First-principles data

Formula; Symmetry; Theory; Bulk modulus [GPa]; expt.
Nd4B4C4TeSe2; Cmce; r2SCAN+rVV10; 115; -
MgZn2BeS4; Pc; r²SCAN; 77; -
CaCo2Ge2; I4/mmm; r²SCAN; 85; -
MgMnSi; P4/nmm; r²SCAN; 71; -
MgHf7C4N4; R3m; LDA; 259; -
Cr4GaB4; Pmmn; r²SCAN; 231; -
MoFeSi; Cmcm; r2SCAN+rVV10; 246; -
TiPt2Cd; Pmmn; r²SCAN; 189; -
K2MgSiTe4; I-42m; r²SCAN; 20; -
Ba3SiO4; I4/mcm; r²SCAN; 62; -
nickel(IV) oxide; Pnnm; r2SCAN+rVV10; 248; -
Zr2Ru3OsSi2; Pn-3m; r²SCAN; 242; -
W4As; P4/nmm; r²SCAN; 105; -
Ra2Zr6N9; P-31m; r²SCAN; 149; -
Li2BaMg2GeTe2; R-3m; r2SCAN+rVV10; 38; -
LuTa2C3; C2/m; r²SCAN; 268; -
RbBaCaH3S; P4/nmm; r²SCAN; 28; -
SrHf2ZrN4; R-3m; r²SCAN; 212; -
Na4Nb2S11; C2; r²SCAN; 10; -
B2 zirconium cobalt; -; r²SCAN; 133; bulk modulus 140 GPa (polycrystal, 296 K, ultrasonic)
Mo3OS5; Cmc21; r²SCAN; 43; -
Hg2CdBe3Te6; I-42d; r2SCAN+rVV10; 51; -
Hf3CO4; R-3m; r²SCAN; 254; -
NdCuGe; P63/mmc; r²SCAN; 89; -